Calculated properties

[DFT (LDA)] Ga2Al3As5 (space group R3m): incompressibility = 75 GPa
[PET-OMat-S (machine-learned potential)] ScTaPd2Ge2 (space group R3m): elastic stiffness constant C44 = 36.21 GPa
[DFT (LDA)] Nb2SeTe3 (space group P3m1): calculated E_g = 0.00 eV
[DFT-r2SCAN] Sb (space group P63/mmc): density = 6.803 g/cm³, average nearest-neighbour interatomic distance = 3.122 Å, unit-cell edge length a = 4.120 Å, c = 4.043 Å, min. NN distance for Sb = 3.122 Å; vs observed: a = 3.33, c = 5.23 Å (diffraction); Sb (R-3m): density = 6.6 g/cm³ (specific gravity)
[DFT-PBEsol] Mg2SnGeO6 (space group R3), at 2 GPa: unit-cell edge length a = 5.114 Å, c = 13.78 Å, density = 5.360 g/cm³, average nearest-neighbour interatomic distance = 1.951 Å, shortest center-to-vertex distance in the Ge coordination polyhedron = 1.875 Å, maximum first-shell bond length around germanium = 1.972 Å
[PET-OMAD-S (machine-learned potential)] SnSiO4 (space group Cmmm), +0.5% biaxial strain in the (001) plane: average volume per atom = 10.0 A^3/atom
[DFT (LDA)] GeF2 (space group Pnma), +1.5% biaxial strain in the (001) plane: calculated minimum direct band gap = 4.231 eV
[DFT-PBEsol] TaRuCoAl (space group P4mm): Debye temperature from elastic wave velocities = 407.5 K
[rev-vdW-DF2] AlBN2 (space group Pmm2), at 4 GPa: average volume per atom = 10.7 A^3/atom
[DFT-r2SCAN] SnSi7 (space group P-43m), +1.5% uniaxial strain along [110]: lowest optical-branch frequency at the BZ center (negative for an imaginary mode) = 107.5 cm-1
[r²SCAN+rVV10] TiSnS3Se (space group P3m1): G_H = 24.07 GPa, Young's modulus E in the Hill approximation = 59.41 GPa, elastic stiffness constant C11 = 138.1 GPa, elastic stiffness constant C12 = 33.78 GPa, elastic stiffness constant C13 = 11.05 GPa
[DFT (LDA)] BaVO3 (space group Pm-3m) (remark: doubtful): net magnetic moment μ = 0.05 Bohr magnetons per atom
[DFT-PBEsol] Sr3HfTiO7 (space group I4mm), +2% biaxial strain in the (110) plane: average volume per atom = 14.0 A^3/atom
[DFT-r2SCAN] Hg4S3Se (space group P3m1) (remark: doubtful): average nearest-neighbour interatomic distance = 2.586 Å, c = 13.88 Å
[PET-OMat-S (machine-learned potential)] InGaSb2 (space group P3m1), on the lattice of InAlSb2: incompressibility = 40 GPa
[SevenNet-0 (machine-learned potential)] CdZn3S3Se (space group R3m): elastic stiffness constant C44 = 20.58 GPa, ν (Hill average) = 0.334, longitudinal sound velocity v_l (polycrystalline) = 4.575 km s⁻¹, v_t (polycrystal) = 2.283 km s⁻¹, Debye temperature from elastic wave velocities = 270.3 K
[DFT-PBE] TiNb3Ru4 (space group P4/mmm), -3.6% biaxial strain in the (001) plane, other dimensions held: average nearest-neighbour interatomic distance = 2.628 Å, shortest center-to-vertex distance in the Nb coordination polyhedron = 2.662 Å, maximum first-shell bond length around niobium = 3.083 Å
[DFT-PBEsol] HfCoNiSi2 (space group I-4m2), +2.4% shear strain between [001] and [110]: average DOS within approximately ±0.2 eV of the Fermi level = 0.696 states/eV per atom, spin polarization P close to the Fermi level = 5.02 %, maximum local spin moment = 0.274 μB, ΔE vs. the undeformed cell = 2.562 meV atom⁻¹, shear stress τ = 2.607 GPa
[DFT-PBE] NaMnO2 (space group P-1) (remark: doubtful): directionally averaged hole effective mass (harmonic mean) = 2.530 m₀
[r²SCAN+D3(BJ)-ATM] Sc2AlGaN4 (space group Cm): electron band mass = 0.43 m₀
[DFT-PBEsol] SrZrNi10 (space group P6/mmm): net magnetic moment μ = 0.25 Bohr magnetons per atom
[DFT (LDA)] Sc2O2Se (space group I-4m2): elastic stiffness constant C13 = 87.13 GPa, elastic stiffness constant C33 = 198.4 GPa, elastic stiffness constant C44 = 14.95 GPa, ν (Hill average) = 0.397
[DFT-PBEsol] ZrMoN2 (space group P-3m1), at 7.5 GPa: average volume per atom = 10.6 A^3/atom
[DFT-PBE] γ''-Ni3Nb (space group I4/mmm): calculated E_g = 0.00 eV
[TPSS] monoclinic TiO: average volume per atom = 10.7 A^3/atom; vs observed: volume = 10.80 Å³/atom (diffraction)
[DFT-r2SCAN] ScInGa2O6 (space group R3), -0.75% biaxial strain in the (0001) plane (remark: doubtful): directionally averaged hole effective mass (harmonic mean) = 3.235 m₀
[PET-OMat-S (machine-learned potential)] SrAlSi (space group P-6m2): formation energy per atom = -0.39 eV atom⁻¹
[DFT-PBE] wurtzite CdTe: elastic stiffness constant C13 = 22.45 GPa, elastic stiffness constant C33 = 62.43 GPa, elastic stiffness constant C44 = 10.89 GPa, ν (Hill average) = 0.336, longitudinal sound velocity v_l (polycrystalline) = 3.083 km s⁻¹, v_t (polycrystal) = 1.534 km s⁻¹; vs observed: CdTe (F-43m): longitudinal speed of sound = 3.08 km/s; CdTe (zincblende, F-43m): Poisson's ratio = 0.41, transverse speed of sound = 1.7 km/s (300 K)
[HSE06@PBE] AgYO2 (space group P63/mmc), -1% biaxial strain in the (11-20) plane: calculated E_g = 4.00 eV
[PET-MAD-S 1.6+D3(BJ) (machine-learned potential)] In5P4Sb (space group I-4m2): average volume per atom = 27.0 A^3/atom
[GW (G0W0 from PBE)] cubic perovskite CsCdF3 (space group Pm-3m), +2% biaxial strain in the (001) plane: calculated E_g = 5.91 eV
[PBE+D3(BJ)] SbGaSe2Te (space group Cm), +2% biaxial strain in the (100) plane: average volume per atom = 25.7 A^3/atom